Simulation summary

Formula; Space group; Case; experiment; Theory; Remark; Result
Pt₅La; P6/mmm; -; a = 5.39, c = 4.38 Å (quoted from Pearson's handbooks); r²SCAN; -; "unit-cell parameter a 5.421 Å; cell length c 4.407 Å"
Sb₂SeTe₂; R3m; free-standing 2D crystal, N = 2 layers; -; r2SCAN+D3(BJ); doubtful; ionisation energy 4.48 eV
B1 lead selenide; -; (110) facet, film thickness 8.7 Å; -; GGA-PBEsol; -; ionisation energy 4.76 eV
Rb2HfI2Cl4; I4/mmm; -; -; GGA-PBE; -; formation energy per atom -1.79 eV/atom
VTaN₂; P31m; -; -; GGA-PBE; -; average volume per atom 10.5 Å3/atom
WMoSTe3; P3m1; -; -; rev-vdW-DF2; -; "unit-cell parameter a 3.440 Å; cell length c 13.61 Å"
Ga5P4As; Imm2; -; -; MACE-MPA-0 (machine-learned potential); -; "G_VRH 42.22 GPa; VRH-averaged elastic modulus E 107.6 GPa; VRH Poisson's ratio 0.274; empirically estimated Vickers hardness 6.375 GPa; longitudinal sound velocity v_l (polycrystalline) 5.649 km/s; aggregate shear-wave velocity V_S 3.152 km/s"
PbSnSi₄Ge₆; Cm; -; -; SevenNet-0 (machine-learned potential); -; formation energy per atom 0.08 eV/atom
tantalum disulfide (TaS₂); R-3m; free-standing 2D crystal, N = 3 layers; TaS2 (P63/mmc): work function = 5.6 eV; PBE+D3(BJ); -; work function φ 5.10 eV
In2Al2P3As; Amm2; -; -; r²SCAN; -; average volume per atom 23.5 Å3/atom
copper (Cu); -; film, in (001) orientation,, ~7 Å thick, outermost Cu replaced by Sn; -; PBE+D3(BJ); -; work function φ 3.88 eV
magnesium silicon arsenide (MgSiAs₂); -; film, in (11-20) orientation,, ~10 Å thick, indexed on the ordered crystal's axes, outermost As replaced by Sb; -; GGA-PBEsol; -; "mean nearest-neighbour distance 2.400 Å; vertical distance between the top and bottom atoms 9.722 Å; distance from a substituted site to the nearest host atom in the film 2.456 Å"
ordered HfTa₁.₅Nb₀.₅N₃; P-6m2; neutral Ta_Hf center, periodic cell with 48 atoms; -; GGA-PBEsol; -; "average nearest-neighbor outward relaxation at the defect site -0.029 Å; maximum atomic displacement in the host lattice 0.030 Å"
VSiC₂; R3m; (11-20) facet, film thickness 7.7 Å; -; GGA-PBEsol; -; γ_surf 2.31 J/m2
lead(II) oxide (PbO); Pmn2₁; free-standing 2D crystal, N = 2 layers; -; r2SCAN+D3(BJ); -; electron affinity 2.40 eV
NaCl-type cadmium sulfide; -; (110) facet, film thickness 17.2 Å; CdS (P63mc): electron affinity = 4.5 eV (approximate value); HSE06; -; electron affinity 4.71 eV
ordered W₀.₅Mo₀.₅; Cmmm; (010) facet, film thickness 13.5 Å; -; GGA-PBEsol; doubtful; near-Fermi-level density of states (DOS, window half-width ≈ 0.2 eV) 0.709 states/eV per atom
ordered SnS₀.₅Se₁.₅; P2₁/m; free-standing 2D crystal, N = 2 layers; -; PBEsol+D3(BJ); -; theoretical minimum direct band gap 0.832 eV
PdPtGeSi; P2₁/m; (010) facet, film thickness 3.6 Å; -; GGA-PBEsol; -; work function φ 4.82 eV
AlGa₅N₆; P31m; (10-10) facet, film thickness 14.4 Å; -; PBE0@PBE; -; ionisation energy 7.16 eV
NbVC; P3m1; -; -; r²SCAN; -; formation energy per atom -0.55 eV/atom
Mg2SiO4; Fd-3m; -; volume = 9.36 Å³/atom (diffraction); PBE+D3(BJ); -; average volume per atom 9.4 Å3/atom
Ti₂FeS₄; C2/m; (001) facet, film thickness 15.2 Å; -; r²SCAN; doubtful: it includes the strain energy of another functional's geometry; γ_surf 1.73 J/m2
NbTi₄N₅; Immm; -; -; GGA-PBE; -; average volume per atom 9.8 Å3/atom